Calculated properties

Ti3Ta18Nb3Hg5Cd (space group Cmm2) by r2SCAN => density 14.31 g/cm³, energy above competing phases 55 meV/atom, states at Fermi level 0.97 per eV per atom
(111) LaBiSe4 surface (space group P4/nmm) by r²SCAN+D4 => surface energy 0.41 J/m²
(102) Mg4Po3Se surface (space group I-42m) by r2SCAN => surface energy 0.34 J/m²
Ta5WCrC5 (space group P4/nmm) by r2SCAN => formation energy -0.56 eV per atom
(10-14) Pd4Bi surface (space group R-3m) by r2SCAN => surface energy 1.13 J/m²
Nb4FeGa (space group P4/mcc) by r2SCAN => net magnetic moment 0.00 μB per atom
SrIrO3 (space group Cmmm) by r2SCAN => bulk modulus 166 GPa [experiment: SrIrO3 (Pnma): bulk modulus = 187.1 GPa]
(10-14) ScTiN2 surface (space group R-3m) by r2SCAN => surface energy 1.41 J/m²
transjordanite (dinickel phosphide) by r2SCAN => formation energy -0.49 eV per atom [experiment: formation enthalpy = -44 kcal/mol (298 K)]
Al23SnB8N32 (space group P1) by a learned potential, harmonic, on a structure that the potential relaxed and DFT didn't => lowest optical phonon at Γ (negative if imaginary) by a learned potential 113 cm⁻¹, highest phonon at Γ without the LO shift by a learned potential 1270 cm⁻¹, lowest phonon among the waves that double the cell (negative if imaginary) by a learned potential 83 cm⁻¹, most imaginary phonon (negative, or 0 if there is none) by a learned potential 0 cm⁻¹, top of the phonon spectrum by a learned potential 1280 cm⁻¹, mean phonon frequency by a learned potential 574 cm⁻¹
ordered Mg0.8Cd0.2Te (space group P63/mmc) by HSE06+D3 => volume 25.0 Å³ per atom
Cs3Cu2Br5 (space group Pnma) by r²SCAN+rVV10 => bulk modulus 16 GPa
Ti2CN (space group R-3m) by PBEsol => resistivity at 300 K of a square wire 8 nm wide 23.3 μΩ cm
V2Cd2C (space group P-3m1) by a learned potential, on a structure that the potential relaxed and DFT didn't => volume by a learned potential, on a structure that it relaxed and DFT didn't 14.43 Å³ per atom, formation energy by a learned potential, on a structure that it relaxed and DFT didn't -0.289 eV per atom, energy above rivals by a learned potential, on a structure that it relaxed and DFT didn't 9 meV per atom
Ca8PbCu7F32 (space group P1) by r²SCAN+U (remark: the magnetic order is undecided) => largest atomic moment 0.80 μB, magnetisation 0.06 T, lead of parallel spins over the best other order 0.0 meV per magnetic atom
(105) RhZnAl surface (space group I4mm) by PBEsol => surface energy 1.53 J/m²
BiBAsO3(BO3) (space group P213) by DD-r²SCANH with spin-orbit coupling => calculated band gap 5.76 eV
TiNi12Zn3 (space group Im-3m) by r2SCAN => bulk modulus 198 GPa
Sr3Cd2As2Se2 (space group Pnnm) by r²SCAN+rVV10 => shear modulus 28 GPa, Young's modulus 70 GPa
alpha-molybdenum disilicide by r2SCAN => net magnetic moment 0.00 μB per atom
AlGeH3CO3 (space group R-3) by r²SCAN+D4 => shear modulus 24 GPa, Young's modulus 58 GPa
orthorhombic strontium cerate by PBEsol => net magnetic moment 0.00 μB per atom
Ba8ScHf3Ta4O24 (space group P3m1) by r2SCAN => volume 14.5 Å³ per atom
HeSc2Hf3N6 (space group C2/m) by r2SCAN => density 8.48 g/cm³, cohesive energy 6.38 eV/atom